{"formula": "L12 TiIr₃", "sg": "Pm3̄m, no. 221", "case": "biaxially strained by -2% in the (111) plane", "xc": "MACE-MPA-0 (machine-learned potential)", "volume [Å³ per atom]": 14.2, "experiment": "unstrained TiIr3 (Pm-3m): volume = 14.36 Å³/atom (diffraction)"}
{"formula": "S1 Ti2", "sg": "P6₃/mmc, no. 194", "xc": "r2SCAN+SOC", "volume [Å³ per atom]": 16.1, "experiment": "S1 Ti2 (Pnnm): volume = 14.72 Å³/atom (diffraction)"}
{"formula": "Al1 Cu1 Se4 Sn1", "sg": "I4̄, no. 82", "xc": "r2SCAN meta-GGA", "volume [Å³ per atom]": 25.1}
{"formula": "TiTa2W3", "sg": "P4/mmm", "xc": "PET-MAD-S 1.6 (machine-learned potential)", "volume [Å³ per atom]": 16.6}
{"formula": "Co2NiSi3P6", "sg": "C2", "case": "at 8 GPa", "xc": "r2SCAN+rVV10", "volume [Å³ per atom]": 15.4}
{"formula": "ordered InP₀.₅As₀.₂₅Sb₀.₂₅", "sg": "P3m1, no. 156", "xc": "DFT (PBEsol)", "volume [Å³ per atom]": 28.3}
{"formula": "LiNbO2", "sg": "R3m", "xc": "r2SCAN meta-GGA", "volume [Å³ per atom]": 9.6, "experiment": "LiNbO2 (P63/mmc): volume = 9.66 Å³/atom (diffraction)"}
{"formula": "W", "sg": "Pm-3n", "case": "+0.5% uniaxial strain along [110]", "xc": "HSE06 hybrid DFT", "volume [Å³ per atom]": 16.1, "experiment": "unstrained W (Pm-3n): volume = 16.42 Å³/atom (diffraction)"}
{"formula": "15R-SiC", "sg": "R3m, no. 160", "case": "biaxially strained by +0.8% in the (112̄0) plane", "xc": "HSE06 hybrid DFT", "volume [Å³ per atom]": 10.4, "experiment": "unstrained SiC (P3m1): volume = 10.35 Å³/atom (diffraction)"}
{"formula": "ordered Cd₀.₂₅Zn₀.₇₅Se", "sg": "Amm2, no. 38", "xc": "r2SCAN meta-GGA", "volume [Å³ per atom]": 25.4}
{"formula": "As1 P1 S4 Ti4", "sg": "P2/m, no. 10", "xc": "HSE06+D3(BJ)", "volume [Å³ per atom]": 16.8}
{"formula": "Ga2 Ir1 Ru1 Sr1", "sg": "I4̄m2, no. 119", "xc": "r2SCAN meta-GGA", "volume [Å³ per atom]": 19.2}